compound & symmetry & case & functional & remark & result & measured \\
\hline
Co-Pd-Mn compound Co$_{2}$Pd$_{2}$Mn & R3m & - & GGA-PBEsol & - & density 9.998 g/cm³; mean distance to the nearest neighbour 2.507 Å; lattice constant a 2.669 Å; lattice constant c 31.16 Å; mean distance from the Mn site to its 12 nearest neighbours 2.614 Å & - \\
As$_{8}$Te$_{9}$ & R-3m & - & PBE+D3(BJ) & - & density 6.535 g/cm³; mean distance to the nearest neighbour 2.827 Å; lattice constant a 4.025 Å; lattice constant c 94.95 Å; mean distance from the As site to its first shell of neighbours 2.856 Å & - \\
TaCr$_{4}$CN$_{4}$ & P3m1 & - & GGA-PBE & - & density 8.662 g/cm³; mean distance to the nearest neighbour 2.058 Å; lattice constant a 2.762 Å; lattice constant c 13.26 Å; mean distance from the Cr site to its 6 nearest neighbours 2.048 Å & - \\
Hf-Pd compound Hf$_{2}$Pd & I4/mmm & - & GGA-PBE & - & density 13.15 g/cm³; mean distance to the nearest neighbour 2.889 Å; lattice constant a 3.286 Å; lattice constant c 10.84 Å; mean distance from the Hf site to its 14 nearest neighbours 3.148 Å & a = 3.251, c = 11.061 Å (X-ray powder diffraction) \\
calcium lutetium iron oxide CaLu$_{2}$FeO$_{6}$ & R-3 & - & GGA-PBEsol & - & density 7.531 g/cm³; mean distance to the nearest neighbour 1.985 Å; lattice constant a 5.613 Å; lattice constant c 13.14 Å; mean distance from the Lu site to its 6 nearest neighbours 2.225 Å & - \\
tungsten molybdenum nitride WMoN$_{2}$ & P6$_{3}$/mmc & - & GGA-PBEsol & - & density 12.90 g/cm³; mean distance to the nearest neighbour 2.149 Å & - \\
MgSnN2 & R3m & - & DFT-LDA & - & density 5.194 g/cm³; mean distance to the nearest neighbour 2.029 Å; lattice constant a 3.374 Å; lattice constant c 16.64 Å; mean distance from the Sn site to its 4 nearest neighbours 2.082 Å & - \\
cadmium zinc telluride CdZnTe$_{2}$ & I-42d & - & r2SCAN meta-GGA & - & density 5.670 g/cm³; mean distance to the nearest neighbour 2.699 Å; lattice constant a 6.352 Å; lattice constant c 12.57 Å; shortest distance from Cd to another atom 2.834 Å & - \\
W$_{2}$Ti$_{2}$SeTe$_{7}$ & P3m1 & - & rev-vdW-DF2 & - & density 7.776 g/cm³; mean distance to the nearest neighbour 2.728 Å; lattice constant a 3.576 Å; lattice constant c 27.68 Å; mean distance from the Ti site to its 6 nearest neighbours 2.761 Å & - \\
B2 CoAl & Pm-3m & biaxial ε$_{∥}$ = +1%, (001) plane & GGA-PBE & - & density 6.082 g/cm³; mean distance to the nearest neighbour 2.479 Å; shortest distance from Co to its first shell of neighbours 2.479 Å; longest distance from Co to its first shell of neighbours 2.479 Å; strain normal to the (001) plane -0.767 % & unstrained CoAl (B2, Pm-3m): density = 6.14 g/cm³ (from lattice parameters) \\
La2RuNiO6 & P4/mmm & - & GGA-PBEsol & - & density 7.659 g/cm³; mean distance to the nearest neighbour 2.062 Å; lattice constant a 3.826 Å; lattice constant c 7.902 Å; mean distance from the Ru site to its 6 nearest neighbours 1.946 Å & - \\
YSc3AlN5 & R3m & - & GGA-PBEsol & - & density 4.746 g/cm³; mean distance to the nearest neighbour 2.221 Å; lattice constant a 3.171 Å; lattice constant c 38.66 Å; mean distance from the Al site to its 6 nearest neighbours 2.145 Å & - \\
sodium zinc lead oxide Na$_{2}$ZnPbO$_{4}$ & C222$_{1}$ & - & GGA-PBEsol & - & density 5.069 g/cm³; mean distance to the nearest neighbour 2.050 Å; lattice constant a 8.047 Å; lattice constant b 8.241 Å; lattice constant c 7.558 Å; mean distance from the Pb site to its 4 nearest neighbours 2.082 Å & - \\
HfNbC2 & R-3m & - & r2SCAN meta-GGA & - & density 10.38 g/cm³; mean distance to the nearest neighbour 2.271 Å; lattice constant a 3.223 Å; lattice constant c 31.52 Å; mean distance from the Hf site to its 6 nearest neighbours 2.297 Å & - \\
TiO2 & Pnma & - & GGA-PBE & - & density 2.594 g/cm³; mean distance to the nearest neighbour 1.843 Å; lattice constant a 5.984 Å; lattice constant b 3.772 Å; lattice constant c 9.061 Å; shortest distance from Ti to another atom 1.787 Å & TiO2 (rutile, P42/mnm): density = 4.245 g/cm³ \\
TaNb3P4 & Cc & Cc order with 50% unlike pairs & GGA-PBEsol & - & density 7.792 g/cm³; mean distance to the nearest neighbour 2.517 Å; lattice constant a 9.373 Å; lattice constant b 9.374 Å; lattice constant c 6.127 Å; β of the conventional cell 112.5 ° & - \\
HfSn3S8 & P-4m2 & - & GGA-PBE & - & density 4.676 g/cm³; mean distance to the nearest neighbour 2.503 Å; lattice constant a 4.269 Å; lattice constant c 15.41 Å; mean distance from the Sn site to its 4 nearest neighbours 2.522 Å & - \\
Nb-Zn-Sn compound Nb$_{6}$ZnSn & Pm-3 & - & GGA-PBE & - & density 8.494 g/cm³; mean distance to the nearest neighbour 2.673 Å; lattice constant a 5.253 Å; mean distance from the Zn site to its 12 nearest neighbours 2.927 Å & - \\
Mn2NAs & P-6m2 & - & GGA-PBEsol & - & density 7.963 g/cm³; mean distance to the nearest neighbour 2.119 Å; lattice constant a 2.819 Å; lattice constant c 6.026 Å; mean distance from the N site to its 6 nearest neighbours 2.006 Å & - \\
PbSiGe$_{2}$ & P-4m2 & - & GGA-PBE & - & density 5.843 g/cm³; mean distance to the nearest neighbour 2.545 Å; lattice constant a 4.205 Å; lattice constant c 6.116 Å; mean distance from the Pb site to its 4 nearest neighbours 2.724 Å & - \\
ruthenium selenide RuSe$_{2}$ & Pnnm & - & GGA-PBEsol & doubtful & density 7.977 g/cm³ & RuSe2 (pyrite, Pa-3): density = 8.25 g/cm³ \\
scandium yttrium indium oxide Sc$_{2}$Y$_{3}$In$_{3}$O$_{12}$ & R3 & - & GGA-PBEsol & - & density 5.715 g/cm³; mean distance to the nearest neighbour 2.117 Å; lattice constant a 5.546 Å; lattice constant c 29.23 Å; mean distance from the Y site to its 6 nearest neighbours 2.274 Å & - \\
Rh-Ag-Cu compound Rh$_{2}$AgCu$_{3}$ & Pm & - & GGA-PBEsol & - & density 10.68 g/cm³; mean distance to the nearest neighbour 2.577 Å; lattice constant a 4.570 Å; lattice constant b 2.659 Å; lattice constant c 6.452 Å; β of the conventional cell 90.74 ° & - \\
CuPt-ordered Ga$_{2}$AsSb & - & - & GGA-PBEsol & - & density 5.447 g/cm³; mean distance to the nearest neighbour 2.503 Å; lattice constant a 4.168 Å; lattice constant c 20.44 Å; mean distance from the Ga site to its 4 nearest neighbours 2.554 Å & - \\
Pb2HfTiO6 & Fm-3m & +1.2% uniaxial strain along [110] & r2SCAN meta-GGA & - & density 9.327 g/cm³; mean distance to the nearest neighbour 2.140 Å; shortest distance from Pb to its first shell of neighbours 2.787 Å; longest distance from Pb to its first shell of neighbours 2.913 Å; mean transverse strain -0.353 % & - \\
ZrSiO$_{4}$ & C2 & - & GGA-PBE & - & density 2.477 g/cm³; mean distance to the nearest neighbour 1.765 Å; lattice constant a 9.233 Å; lattice constant b 5.368 Å; lattice constant c 9.922 Å; β of the conventional cell 92.06 ° & ZrSiO4 (zircon, I41/amd): density = 4.69 g/cm³ (single crystal) \\
VGeSi & I4mm & - & GGA-PBE & - & density 6.038 g/cm³; mean distance to the nearest neighbour 2.608 Å; lattice constant a 3.217 Å; lattice constant c 8.060 Å; mean distance from the V site to its 10 nearest neighbours 2.644 Å & - \\
AgInTe2 & R3m & - & GGA-PBE & - & density 5.631 g/cm³; mean distance to the nearest neighbour 2.800 Å; lattice constant a 4.662 Å; lattice constant c 22.46 Å; mean distance from the In site to its 4 nearest neighbours 2.909 Å & AgInTe2 (chalcopyrite, I-42d): density = 6.12 g/cm³ (X-ray) \\
cubic PbTiO3 & Pm-3m & - & GGA-PBE & - & density 8.060 g/cm³; mean distance to the nearest neighbour 2.148 Å; lattice constant a 3.967 Å; mean distance from the Pb site to its 12 nearest neighbours 2.805 Å & a = 3.97 Å (cubic); PbTiO3 (P4mm): density = 7.9 g/cm³ (single crystal) \\
Li2FeCoO4 & P2/m & - & GGA-PBEsol & - & density 4.781 g/cm³; mean distance to the nearest neighbour 1.977 Å; lattice constant a 4.927 Å; lattice constant b 2.854 Å; lattice constant c 5.040 Å; β of the conventional cell 109.2 ° & - \\
Fe7Co & Im-3m & -3% uniaxial strain along [110] & GGA-PBE & - & density 8.238 g/cm³; mean distance to the nearest neighbour 2.425 Å; shortest distance from Fe to its first shell of neighbours 2.425 Å; longest distance from Fe to its first shell of neighbours 2.478 Å; mean transverse strain 0.953 % & - \\
tin cadmium oxide SnCdO$_{2}$ & P4mm & - & r2SCAN+D3(BJ) & - & density 6.545 g/cm³; mean distance to the nearest neighbour 2.185 Å; lattice constant a 3.887 Å; lattice constant c 4.420 Å; mean distance from the Cd site to its 4 nearest neighbours 2.233 Å & - \\